Simulation summary

According to PET-OMAD-S (machine-learned potential), ordered Cs0.5K0.5SnP (P3m1) (1/1 SL) has a volume of 30.6 Å³ per atom.

At the DFT-PBEsol level, hexagonal close-packed Ir shows a volume of 14.1 Å³ per atom. When Ir (Fm-3m) is measured, the volume is 14.15 Å³/atom (diffraction).

According to TPSS, K2SnGeSb2 (P3m1) (2 + 2 superlattice) has a volume of 34.6 Å³ per atom.

According to PET-MAD-S 1.6 (machine-learned potential), rocksalt CaSe has a volume of 26.2 Å³ per atom.

At the PBE+D3 level, NaAgO (P4/mmm) (2 + 2 superlattice) shows a volume of 14.8 Å³ per atom. Measurements on NaAgO (I-4m2) find a volume of 17.37 Å³/atom (diffraction).

At the rigid-ion Morse (force field) level, GdScO3 (P-3m1) (2 + 2 superlattice) shows a volume of 13.1 Å³ per atom. Experimentally, GdScO3 (Pnma) has a volume of 12.47 Å³/atom (diffraction).

According to DFT-PBEsol, KTlPb2I6 (C2/m) (2/2 SL) has a volume of 40.3 Å³ per atom.

At the DFT-PBEsol level, BaPbHf2O6 (P4/mmm) shows a volume of 14.1 Å³ per atom.

At the MACE-MPA-0 (machine-learned potential) level, La6LuSc (Pmm2) (3 + 3 superlattice) shows a volume of 34.4 Å³ per atom.

At the SevenNet-0 (machine-learned potential) level, PdNiGeSi (Pmm2) shows a volume of 13.8 Å³ per atom.

At the PET-OMat-S (machine-learned potential) level, ordered ZrTa0.5Nb0.5CN (Pc) (2/2 SL) shows a volume of 11.8 Å³ per atom.

According to DFT (r2SCAN), ordered CsSnI0.5Br2Cl0.5 (P4/mmm) (2/2 SL) has a volume of 40.6 Å³ per atom.

At the PBE+D3(BJ) level, ordered W0.5Mo0.5SeS (P3m1) (2/2 SL) shows a volume of 18.5 Å³ per atom.

According to DFT-PBE, tetragonal PbTiO3 (P4mm) has a volume of 14.1 Å³ per atom. Measurements on it find a volume of 12.66 Å³/atom (90 K, diffraction).

According to WC, ZrSiN2O (Cc) has a volume of 15.4 Å³ per atom.

At the PET-MAD-S 1.6+D3(BJ) (machine-learned potential) level, ordered Al0.5Ga0.5As0.5P0.5 (Pmm2) (2/2 SL) shows a volume of 21.2 Å³ per atom.

At the MACE-MPA-0 (machine-learned potential) level, ordered PdGe0.5Si0.5 (Pmn21) shows a volume of 15.5 Å³ per atom.

According to DFT-PBEsol, ordered Hf0.25Zr0.25Ti0.5Si (Pm) (1/1 SL) has a volume of 15.8 Å³ per atom.

At the GFN1-xTB (tight binding) level, NbMoSe2S2 (P-6m2) (2/2 SL) shows a volume of 17.6 Å³ per atom.

At the DFT-PBEsol level, In2Ga4AsPSb4 (P3m1) (1/1 SL) shows a volume of 28.0 Å³ per atom.

According to DFT-PBE, B2 KCl has a volume of 27.8 Å³ per atom. Experiment gives KCl (Fm-3m) a volume of 31.15 Å³/atom (diffraction).

At the PET-OMat-S (machine-learned potential) level, ordered Ba0.5Sr0.5PtAl (Pmm2) (2/2 SL) shows a volume of 26.4 Å³ per atom.

At the DFT-PBEsol level, La4BiSbO4 (P4/mmm) (1/1 SL) shows a volume of 22.6 Å³ per atom.

According to DFT-PBEsol, In2GaAsPSb (Pc) (2/2 SL) has a volume of 27.4 Å³ per atom.